Computed values

## ScAlO3 perovskite(100) slab (space group Pnma), slab thickness = 10.4 Å
DFT-PBEsol results
calculated band gap: 3.34 eV

## tetragonal BaMgAsF(100) slab (space group P4/nmm), slab thickness = 10.9 Å
N12-SX results
calculated band gap: 1.91 eV

## triclinic Ni2SeTe2(001) slab (space group P-1), slab thickness = 9.9 Å
HSEsol results
calculated band gap: 0.00 eV

## rhombohedral NiAl6(10-11) slab (space group R-3), slab thickness = 13.8 Å
DFT-PBEsol results
calculated band gap: 0.00 eV

## tetragonal Ca3PClBr2 (space group P4/mmm)
DFT-HSE06 results
calculated band gap: 2.61 eV

## YPt4Ge, (001) slab, thickness: approx. 14 Å, indexing: ordered cell
HISS results
calculated band gap: 0.00 eV

## cubic IrNiSi(110) slab (space group F-43m), slab thickness = 7.7 Å
r2SCAN+rVV10 results
calculated band gap: 0.00 eV

## Mg2NiGa3, (010) slab, around 8 Å in thickness, indices relative to the ordered structure's axes, outermost Mg exchanged for Li
DFT-HSE06 results
calculated band gap: 0.00 eV

## trigonal LaScPd2Ga2(10-10) slab (space group P-3m1), slab thickness = 11.5 Å
DFT-r2SCAN results
calculated band gap: 0.00 eV

## tetragonal La2ScAg (space group P4mm)
DFT-HSE06 results
calculated band gap: 0.00 eV

## hexagonal Sr2NiCuP2(11-20) slab (space group P-6m2), slab thickness = 9.9 Å
DFT-HSE06 results
calculated band gap: 0.00 eV

## BeZn3SeTe3 (space group Cm)
r2SCAN+D4 results
calculated band gap: 1.52 eV

## monoclinic InGaAlP3(010) slab (space group Cc), slab thickness = 11.9 Å
WC results
calculated band gap: 1.24 eV

## TiNbMo4Ru2 (space group R-3m), (11-20) surface, 6.6 Å film
DFT-r2SCAN results
calculated band gap: 0.00 eV

## hexagonal IrPd5 (space group P-6m2)
DFT (LDA) results
calculated band gap: 0.00 eV

## cubic HfPo(001) slab (space group Fm-3m), slab thickness = 11.9 Å
DFT-HSE06 results
calculated band gap: 0.00 eV

## tetragonal CuAgIn12Bi2 (space group I4/mmm)
r2SCAN+SOC results
calculated band gap: 0.00 eV

## hexagonal TaAu5(10-10) slab (space group P-62m), slab thickness = 12.8 Å
DFT-HSE06 results
calculated band gap: 0.00 eV

## tetragonal SrAgSBr (space group P4/nmm)
DFT-HSE06 results
calculated band gap: 1.89 eV

## tetragonal Ti5NiGa4 (space group P4/mmm)
DFT-HSE06 results
calculated band gap: 0.00 eV

## orthorhombic RbAuS2 (space group Cmcm)
DFT-PBEsol results
calculated band gap: 0.95 eV

## tetragonal Zr4NiGe(100) slab (space group I422), slab thickness = 9.7 Å
DFT-HSE06 results
calculated band gap: 0.00 eV

## tetragonal SrIrGe3 (space group I4mm)
DFT-HSE06 results
calculated band gap: 0.00 eV

## monoclinic La2CrO6(001) slab (space group C2/c), slab thickness = 4.0 Å
DFT-r2SCAN results
calculated band gap: 2.77 eV
measured: bulk La2CrO6 (C2/c): band gap 2.39 eV (powder, diffuse reflectance absorption edge)

## monoclinic Y6BS5(100) slab (space group C2/m), slab thickness = 9.4 Å
HISS results
calculated band gap: 0.00 eV

## Ga2Al3P5 (space group C2)
HSE03 results
calculated band gap: 2.11 eV

## tetragonal MnFe8(100) slab (space group I4/mmm), slab thickness = 8.4 Å
DFT-r2SCAN results
calculated band gap: 0.00 eV

## orthorhombic Pd8AuSn2(001) slab (space group Immm), slab thickness = 6.0 Å
rev-vdW-DF2 results
calculated band gap: 0.00 eV

## orthorhombic MgZn3Se2Te2 (space group Pmm2)
DFT-HSE06 results
calculated band gap: 2.10 eV

## orthorhombic In4GaAs2Sb3(100) slab (space group Imm2), slab thickness = 8.9 Å
DFT-HSE06 results
calculated band gap: 1.23 eV

## In3NSb2 (space group I-4m2)
r2SCAN+D3(BJ)-ATM results
calculated band gap: 0.00 eV

## SrMgZn2Ge2 (space group P-3m1)
GAM results
calculated band gap: 0.00 eV